Calculated properties

Within r²SCAN+rVV10, platinum(II) iodide (No. 229) is found to have a formation energy of -0.1 eV per atom. Measurements on PtI2 (phase not stated) find a formation enthalpy of -0.0587 eV/atom (298.15 K).
VRe5B2 (Amm2) was studied in r2SCAN meta-GGA, where its formation energy equals -0.3 eV per atom.
Within r²SCAN+rVV10, ThCCl (No. 12) is found to have a mean atomic volume of 22 Å³ per atom.
Within r2SCAN meta-GGA, Sr2MgCoO6 (Fm-3m) is found to have a formation energy of -2.2 eV per atom.
Within r²SCAN+rVV10, copper(II) chloride (No. 58) (remark: the magnetic order is undecided) is found to have a maximum local moment m$_{max}$ of 0.56 μ_B, a J$_{s}$ of 0.00 T and an energy gain of the FM state over the most stable alternative spin configuration of 0.0 meV per magnetic atom. When CuCl2 (C2/m) is measured, the ordered moment is 0.5 μB (for Cu, at 2 K, by neutron diffraction, on a powder).
Rh2GeTe2 (P-3m1) was studied in r²SCAN+rVV10, where its magnetic moment per atom equals 0.0 μB/atom.
Within r2SCAN meta-GGA, W$_{2}$Ir$_{6}$B (No. 164) is found to have a bulk modulus of 332 GPa.
Within r²SCAN+U, CoMoO5P (No. 15) is found to have a computed band gap E$_{g}$ of 2.7 eV.
Tl$_{4}$YAgTe$_{4}$ (No. 11) was studied in r²SCAN+rVV10, where its mean atomic volume equals 33 Å³ per atom.
Sc$_{2}$FeRu$_{5}$B$_{2}$ (No. 127) was studied in r2SCAN meta-GGA, where its density equals 8.66 g/cm^3, its ΔE vs. competing phases equals -13 meV/atom, its cohesion energy equals 6.17 eV per atom and its DOS at the Fermi level equals 0.69 per eV per atom.
Ru$_{8}$B$_{7}$P (No. 25) was studied in r2SCAN meta-GGA, where its computed band gap E$_{g}$ equals 0.0 eV.
Within r2SCAN meta-GGA, CaFe(CN)2 (R-3m) is found to have a magnetic moment per atom of 0.0 μB/atom.